Computed values

HSE run on bismuth nickel oxide (BiNiO3) (R3c), +1% uniaxial strain parallel to [0001] finished: calculated bandgap energy = 0.00 eV; vs observed: unstrained BiNiO3 (triclinic distorted perovskite, P-1): band gap = 1.1 eV (powder, soft X-ray emission and absorption)
HISS run on CaGa2Se2Te2 (Cccm) finished: calculated bandgap energy = 2.09 eV
HSE run on NaZnCoH6 (P312) finished: calculated bandgap energy = 2.76 eV
HSE run on NaSbSe2 (R-3m) finished: calculated bandgap energy = 1.19 eV; vs observed: NaSbSe2 (Fm-3m): band gap = 1.3 eV (298 K, approximate)
GGA-PBEsol run on CaGa4O7 (C2/c), +2.4% strain along the [100] axis, no transverse cell relaxation finished: calculated bandgap energy = 2.57 eV
WC run on HfRh4In2Si (P4/mmm) finished: calculated bandgap energy = 0.00 eV
optB86b-vdW+U run on SrMoPO2 (P4/mmm) finished: calculated bandgap energy = 0.00 eV
HSE run on AuAl (P21/m) finished: calculated bandgap energy = 0.00 eV; vs observed: band gap = 0 eV (monoclinic B31, metallic, no gap)
r²SCAN run on K5CoSeO2 (P4/mmm) finished: calculated bandgap energy = 0.75 eV
r²SCAN+D4 run on SrBi2S4 (R-3m) finished: calculated bandgap energy = 1.42 eV
r²SCAN run on TiCo5 (F-43m) (remark: doubtful) finished: calculated bandgap energy = 0.00 eV
TASK run on Nb3Si5C8 (P3m1) finished: calculated bandgap energy = 0.00 eV
GGA-PBEsol run on LiMnAu2 (Fm-3m), parallel spins finished: calculated bandgap energy = 0.00 eV
HSE run on triberyllium dinitride (Be3N2) (P63/mmc), biaxially strained by +3% in the (0001) plane, cell otherwise fixed finished: calculated bandgap energy = 4.69 eV; vs observed: Be3N2 (Ia-3): band gap = 3.8 eV (film, ellipsometry)
HISS run on Ba3BiAs4 (Immm), +2.25% strain along the [001] axis, no transverse cell relaxation finished: calculated bandgap energy = 0.00 eV
DD-r²SCANH run on PbCoF4 (C2/m) finished: calculated bandgap energy = 5.95 eV